{"formula": "Al1 Bi2 Fe1 O6", "sg": "#12", "case": "at 8 GPa", "xc": "GGA-PBE", "remark": "doubtful", "magnetic moment per atom [Bohr magnetons per atom]": 0.18}
{"formula": "TaNbP2", "sg": "P3m1", "xc": "r2SCAN+SOC", "calculated energy band gap [eV]": 0.00}
{"formula": "S1 Se3 W2", "sg": "#11", "xc": "r2SCAN+rVV10", "ΔEf [eV per atom]": -0.69}
{"formula": "Al1 In3 N4", "sg": "#6", "xc": "CHGNet 0.3.0 (machine-learned potential)", "atomic volume [Å3/atom]": 14.5}
{"formula": "N2 Si1 Zn1", "sg": "#160", "case": "-2.4% biaxial strain in the (0001) plane", "xc": "GGA-PBEsol", "strain perpendicular to the (0001) plane [%]": 1.268}
{"formula": "C1 Si1", "sg": "#25", "xc": "LDA", "DOS near EF (about ±0.4 eV) [states/eV per atom]": 0.130}
{"formula": "Ag1 Au1 Cu1 Sn1", "sg": "#216", "xc": "GGA-PBEsol", "density [g/cm^3]": 11.82, "mean nearest-neighbour (NN) spacing [angstrom]": 2.811, "lattice parameter along the a axis [angstrom]": 6.493, "average distance from the Au site to its 8 nearest neighbors [angstrom]": 2.811}
{"formula": "Al1 Cd1 In1 O4", "sg": "#160", "case": "-0.5% uniaxial strain along [0001]", "xc": "GGA-PBEsol", "atomic volume [Å3/atom]": 12.2}
{"formula": "Ga2 S1 Se1", "case": "ultrathin sheet", "xc": "CHGNet 0.3.0 (machine-learned potential)", "remark": "without LO-TO splitting", "highest phonon wavenumber at q = 0 (without LO–TO splitting) [cm-1]": 243}
{"formula": "V6Ni16P7", "sg": "Fm-3m", "xc": "GGA-PBE", "lattice parameter along the a axis [angstrom]": 10.94}
{"formula": "Pt1 Ru1 Ta1 Ti1", "sg": "#47", "xc": "GGA-PBEsol", "density [g/cm^3]": 14.31, "mean nearest-neighbour (NN) spacing [angstrom]": 2.718, "lattice parameter along the a axis [angstrom]": 3.681, "b-axis length [angstrom]": 4.000, "c lattice constant [angstrom]": 4.136, "average distance from the Pt site to its 14 nearest neighbors [angstrom]": 2.915}
{"formula": "Ni1 Si4 Ti1", "sg": "#13", "xc": "GGA-PBEsol", "atomic volume [Å3/atom]": 13.1}
{"formula": "Ba3 Ir1 Mn2 O9", "sg": "#166", "xc": "PBE+U", "ΔEf [eV per atom]": -2.33}
{"formula": "O2 Si1", "sg": "#33", "case": "+1.2% uniaxial strain along [001]", "xc": "HSE", "calculated energy band gap [eV]": 7.46, "expt.": "unstrained O2 Si1 (amorphous): band gap = 8.8 eV (photoconductivity threshold taken as the gap)"}
{"formula": "Cr3 Fe1 Si4", "sg": "#146", "case": "+3.6% biaxial strain in the (0001) plane, other dimensions held", "xc": "GGA-PBE", "magnetic moment per atom [Bohr magnetons per atom]": 0.42}
{"formula": "Al10 Fe2 Y1", "sg": "#63", "xc": "GGA-PBE", "magnetic moment per atom [Bohr magnetons per atom]": 0.00}
{"formula": "rocksalt LaAs", "sg": "#225", "case": "-1.5% biaxial strain in the (110) plane", "xc": "PBE+D4", "atomic volume [Å3/atom]": 28.4, "expt.": "unstrained LaAs (Fm-3m): volume = 29.09 Å³/atom (diffraction)"}
{"formula": "In1 N2 Sc1", "sg": "#164", "xc": "PET-OMat-S (machine-learned potential)", "remark": "without LO-TO splitting", "highest phonon wavenumber at q = 0 (without LO–TO splitting) [cm-1]": 607}
{"formula": "Lu1 Nb1 O4", "sg": "#115", "xc": "GGA-PBE", "remark": "doubtful", "electron effective mass [m_e]": 0.61}
{"formula": "Al1 Ga3 P4", "sg": "#156", "xc": "GGA-PBEsol", "total (electronic + ionic) dielectric constant": 11.9}
{"formula": "Ba1 O6 Pb1 Zr2", "sg": "#123", "case": "+3% uniaxial strain along [110]", "xc": "GGA-PBE", "remark": "doubtful", "hole effective mass mh* harmonically averaged over directions [m_e]": 1.569}
{"formula": "Cl6 Cs2 In1 Li1", "sg": "#123", "case": "-0.8% biaxial strain in the (001) plane", "xc": "MACE-MPA-0 (machine-learned potential)", "remark": "doubtful: it relaxed to a cell whose proportions differ from the given one's by over 8%", "atomic volume [Å3/atom]": 32.0, "expt.": "unstrained Cl6 Cs2 In1 Li1 (R-3m): volume = 28.02 Å³/atom (diffraction)"}
{"formula": "Sb2 Te3", "sg": "#166", "case": "+0.75% uniaxial strain along [11-20]", "xc": "PBE+D3(BJ)", "c lattice constant [angstrom]": 29.73, "density [g/cm^3]": 6.599, "mean nearest-neighbour (NN) spacing [angstrom]": 3.034, "d_min(Sb–first shell) [angstrom]": 3.005, "longest Sb bond length in the first coordination shell [angstrom]": 3.154, "mean transverse strain ε_trans [%]": -0.257, "expt.": "unstrained Sb2 Te3 (tetradymite structure, R-3m): density = 6.51 g/cm³ (from X-ray cell); unstrained Sb2 Te3 (tetradymite, R-3m): a = 4.25, c = 30.3 Å (298 K)"}
{"formula": "O8 Si3 Sn1", "sg": "#5", "case": "-2.4% biaxial strain in the (001) plane", "xc": "HSE06@PBE", "calculated energy band gap [eV]": 5.38}
{"formula": "Bi1 Cl1 Cu1 Sb1", "sg": "#160", "case": "at 1 GPa", "xc": "HSE", "calculated energy band gap [eV]": 1.17}
{"formula": "3C-Ag", "xc": "revTPSS", "atomic volume [Å3/atom]": 16.7, "expt.": "volume = 16.87 Å³/atom (diffraction)"}
{"formula": "CsCl-type TiRu", "case": "at 1.5 GPa", "xc": "LDA", "calculated energy band gap [eV]": 0.00, "expt.": "TiRu (B2, Pm-3m) at ambient pressure: band gap = 0 eV (a metal, no gap)"}
{"formula": "Ag1 Ba1 Ni1 P2", "sg": "#119", "xc": "LAK", "DOS near EF (about ±0.2 eV) [states/eV per atom]": 0.601}
{"formula": "Cr1 Nb1 O4", "sg": "#44", "xc": "GGA-PBE", "magnetic moment per atom [Bohr magnetons per atom]": 0.50}
{"formula": "Li2Al2SiGe3O12", "sg": "P1", "case": "+1.6% uniaxial strain along [100]", "xc": "GGA-PBE", "total energy per atom referenced to zero strain [meV/atom]": 1.326, "uniaxial stress (tension positive) [GPa]": 2.608}
{"formula": "Ge1 Pd4 Si1", "sg": "#187", "xc": "PET-OMat-S (machine-learned potential)", "ΔEf [eV per atom]": -0.46}
{"formula": "Ag1 Zr2", "sg": "#139", "xc": "GGA-PBE", "remark": "doubtful: it includes the strain energy of another functional's geometry", "ΔEf [eV per atom]": -0.10}